DFT results

GGA-PBEsol gives ReRa2AgS6 in Fm-3m, cubic a volume of 23.1 Å³/atom.

HSE gives AlKSeS in C2, monoclinic a volume of 29.4 Å³/atom.

PET-MAD-S 1.6 (machine-learned potential) predicts that GaAlBaSe4 in Ama2, orthorhombic has a volume of 29.3 Å³/atom.

SevenNet-0 (machine-learned potential) gives CoMo3 in Pm-3n, cubic a volume of 14.8 Å³/atom.

r²SCAN predicts that AlGaGeO5 in Cmc21 has a volume of 10.3 Å³/atom.

MACE-MPA-0+D3(BJ) (machine-learned potential) gives CuLa3O6 in P2/m, monoclinic a volume of 14.9 Å³/atom.

r²SCAN predicts that GaSr3O in Pm-3m, cubic has a volume of 26.8 Å³/atom.

r²SCAN predicts that GaSrBa2O in P4/mmm, tetragonal has a volume of 30.4 Å³/atom.

Experiment gives Pt2Mo (Immm) a volume of 15.06 Å³/atom (diffraction). PET-OMat-S (machine-learned potential) gives Pt2Mo in Immm, orthorhombic a volume of 15.4 Å³/atom.

PET-OMAD-S (machine-learned potential) gives HgCd4S2Se3 in Cm, monoclinic a volume of 26.8 Å³/atom.

r²SCAN gives Zn5S4Se in I-4m2, tetragonal a volume of 20.2 Å³/atom.

PET-OMat-S (machine-learned potential) predicts that Ag8CuSn2 in C2/m has a volume of 18.4 Å³/atom.

GGA-PBEsol gives ZnRhY in P-62m, hexagonal a volume of 18.3 Å³/atom.

r²SCAN gives Al2CuRh in Cmme, orthorhombic a volume of 13.2 Å³/atom.

r²SCAN gives Zn2BeSe3 in P3m1, trigonal a volume of 20.9 Å³/atom.

r²SCAN predicts that Ga4NAs2Sb in Fmm2, orthorhombic has a volume of 20.5 Å³/atom.